At the DFT (PBEsol) level, trigonal Ge3Sn (space group P-3m1) ((0001) in-plane biaxial strain of +0.8%) shows a calculated band gap of 0.00 eV. At the DFT-LDA level, rhombohedral Cd3Zn2S5 (space group R3m) (+1% [11-20] uniaxial strain) shows a calculated band gap of 0.85 eV. According to HSE06@PBE, monoclinic MgZnO2 (space group Cm) ((010) in-plane biaxial strain of -1%) has a calculated band gap of 3.67 eV. When MgZnO2 (alloy, P63mc) is measured, the band gap is 4.5 eV (film). According to PW91, hexagonal potassium bismuthide (space group P63/mmc) (at the lattice parameters of K3Sb) has a calculated band gap of 0.16 eV. According to PBE0, orthorhombic Li2CoCl4 (space group Cmmm) (+1.6% [100] uniaxial strain) has a calculated band gap of 4.12 eV. At the HSE06 hybrid DFT level, 1T-HfSe2 (space group P-3m1) shows a calculated band gap of 0.92 eV. In the lab, it shows a band gap of 1.24 eV (300 K, transmittance and thermoreflectance). According to DFT-LDA, monoclinic Si4GeSn3 (space group Cm) (-4.5% biaxial strain in (001), no Poisson relaxation) has a calculated band gap of 0.00 eV. According to HSE06 hybrid DFT, rhombohedral Cr2S3 (chromium(III) sulfide) (space group R-3) has a calculated band gap of 1.27 eV. Experimentally, it has a band gap of 0.98 eV (powder, UV-Vis absorption).